SnPb3Te4 (space group Pm-3m)
functional: r²SCAN+rVV10
remark: doubtful: the cell and its end members may not have kept one structure
mixing energy relative to SnTe and PbTe in the Fm-3m structure: 5.369 meV per atom

monoclinic BiTaS2Se2 (space group Cm), 2D form, layer number N = 1
functional: LDA
work function Φ: 5.82 eV

tetragonal PtNiAl2(100) surface (space group I4/mmm), 10.4 Å thick layer
functional: LDA
electronic DOS in a window of about ±0.2 eV centered on the Fermi energy: 0.393 states/eV per atom

In6As2SbP3 (space group Cm)
functional: PET-OMat-S (machine-learned potential)
remark: doubtful: the cell and its end members may not have kept one structure
mixing energy relative to In3AsSb2 and In3AsP2 in the Cmc21 structure: 22.18 meV per atom

hexagonal MoB2(10-10) surface (space group P63/mmc), 10.1 Å thick layer
functional: PET-OMAD-S (machine-learned potential)
surface energy per unit area: 3.09 J/m²

CrO2, (100) slab, roughly 9 angstroms thick
functional: PBE
electronic DOS in a window of about ±0.2 eV centered on the Fermi energy: 0.358 states/eV per atom
DOS spin polarization near E_F: 100 %
maximum spin magnetic moment on a single atom: 1.747 Bohr magnetons

hexagonal W3MoS8 (space group P-6m2), neutral molybdenum-on-tungsten antisite (site 2 of 2), vs. pure elements, 48 atoms/cell
functional: rev-vdW-DF2
remark: doubtful: it includes the strain energy of another functional's geometry
defect formation enthalpy ΔH_f: -0.26 eV

orthorhombic HfZrO4 (space group Pmmn)
functional: CHGNet 0.3.0+D3(BJ) (machine-learned potential)
volume: 11.2 Å^3/atom

tetragonal MoWO6 (space group P4mm), neutral native oxygen interstitial, 32-atom supercell
functional: PBE
maximum host-atom displacement Δr_max: 0.218 Å

rock-salt NaCl (space group Fm-3m)
functional: PBE+D3
volume: 22.4 Å^3/atom
experiment: volume = 22.42 Å³/atom (295 K, diffraction)

orthorhombic Ge2N2O(010) surface (space group Cmc21), 8.8 Å thick layer
functional: RPBE
ionization potential (IP): 6.37 eV

orthorhombic Cr3B4(100) surface (space group Immm), 5.8 Å thick layer
functional: r²SCAN+rVV10
remark: doubtful
work function Φ: 4.72 eV
experiment: Cr3B4 (Immm): work function = 3.14 eV (298 K)

VB, (001) slab, roughly 9 angstroms thick
functional: PBE
work function Φ: 3.92 eV

monoclinic NiAl5(100) surface (space group C2/m), 6.7 Å thick layer
functional: r2SCAN
electronic DOS in a window of about ±0.2 eV centered on the Fermi energy: 0.459 states/eV per atom

trigonal MgCdZnO3 (space group P3m1), manganese incorporated on the zinc sublattice, substituted fraction x = 1/4
functional: PBE
total magnetic moment per cell: 4.959 Bohr magnetons
maximum spin magnetic moment on a single atom: 4.372 Bohr magnetons

trigonal Cs2PtC2(11-20) surface (space group P-3m1), 5.8 Å thick layer
functional: PBE
surface energy per unit area: 0.15 J/m²

rhombohedral Sb2Se3, 2D form, layer number N = 1
functional: PBE+D4
ionization potential (IP): 5.38 eV
experiment: Sb2Se3 (orthorhombic, Pbnm setting, Pnma): ionisation energy = 5.13 eV ((100) face, XPS valence band edge and secondary electron cut-off)

rhombohedral MgZnO2 (space group R3m), neutral zinc-site vacancy, vs. pure elements, 28 atoms/cell
functional: optB88-vdW
remark: doubtful: it includes the strain energy of another functional's geometry
defect formation enthalpy ΔH_f: 6.02 eV

ZrSnS4 (space group Imma), (110) surface, 5.1 Å film
functional: HSE06@PBE
electron affinity: 4.37 eV

ZrNiSi2 (space group Pmn21), (100) surface, 7.7 Å film
functional: PBE
electronic DOS in a window of about ±0.2 eV centered on the Fermi energy: 0.340 states/eV per atom

rhombohedral In2Ga2TeS3 (space group R3m)
functional: MACE-MPA-0+D3(BJ) (machine-learned potential)
remark: doubtful: the cell and its end members may not have kept one structure
mixing energy relative to InGaS2 and InGaTe2 in the R3m structure: 40.56 meV per atom

monoclinic GeSi2O6 (space group C2), neutral silicon-site vacancy, 36-atom supercell
functional: PBE
remark: doubtful: the moment doesn't fit the electron count, so bands are partly filled on this k-mesh
total magnetic moment per cell: 2.997 Bohr magnetons
maximum spin magnetic moment on a single atom: 0.821 Bohr magnetons

TiVSi2 (space group Pmmm)
functional: PBE
electronic DOS in a window of about ±0.4 eV centered on the Fermi energy: 0.704 states/eV per atom

tetragonal LaSiGeTaO8 (space group I-4m2)
functional: PBEsol
calculated density: 6.148 g/cm³
nearest-neighbor distance averaged over all atoms: 1.801 Å
length of lattice vector a: 6.951 Å
cell length c: 6.132 Å
avg. distance from Si to its 4 NNs: 1.672 Å